Task: estimate the PBEsol result for V2MoCo9 in #164.
Answer: volume 10.7 A^3/atom

Task: estimate the PBEsol result for Ga5As3Sb2 in I-4m2.
Answer: volume 24.9 A^3/atom

Q: What does HSE06 give for AuCuAl2Te4 in #121?
A: The volume is 28.8 A^3/atom.

Task: estimate the LDA result for ZrTi3Te8 in #166.
Answer: volume 26.5 A^3/atom

Task: estimate the MACE-MPA-0 (machine-learned potential) result for Ca2SnSe2S in #44 (+0.75% equibiaxial strain in (001)).
Answer: volume 26.6 A^3/atom

Q: What does HISS give for orthorhombic WB (+2.4% strain applied along the [010] axis)?
A: The volume is 10.2 A^3/atom.
Measurements on unstrained WB (I41/amd) find a volume of 10.27 Å³/atom (diffraction).

Task: estimate the optB88-vdW result for Mg4SnTe5 in #71.
Answer: volume 28.6 A^3/atom

Q: What does MACE-MPA-0 (machine-learned potential) give for Sr2RuZnO6 in C2/m?
A: The volume is 12.8 A^3/atom.

Q: What does HSE06 give for rock-salt NbC (+1.5% strain applied along the [111] axis)?
A: The volume is 11.1 A^3/atom.
When unstrained NbC (Fm-3m) is measured, the volume is 11.16 Å³/atom (diffraction).

Task: estimate the PBEsol result for alpha-ZnP2 in P43212 (-0.75% uniaxial strain along [001]).
Answer: volume 19.3 A^3/atom
As measured, unstrained ZnP2 (P43212) has a volume of 19.82 Å³/atom (diffraction).

Task: estimate the MS-PBEl result for ZrNbAs2 in #187.
Answer: volume 19.1 A^3/atom

Task: estimate the LDA result for Cs2Pb2O3 in R-3m.
Answer: volume 25.1 A^3/atom

Task: estimate the PET-OMat-S (machine-learned potential) result for cubic perovskite PbMoO3.
Answer: volume 13.7 A^3/atom

Task: estimate the SevenNet-l3i5 (machine-learned potential) result for Ba2CuO4 in #139.
Answer: volume 15.6 A^3/atom

Q: What does PET-OMat-S (machine-learned potential) give for Heusler Co2MnGa in Fm-3m (-2% biaxial strain in the (111) plane)?
A: The volume is 11.2 A^3/atom.

Task: estimate the LDA result for SnCd2Hg2Se5 in #119.
Answer: volume 29.3 A^3/atom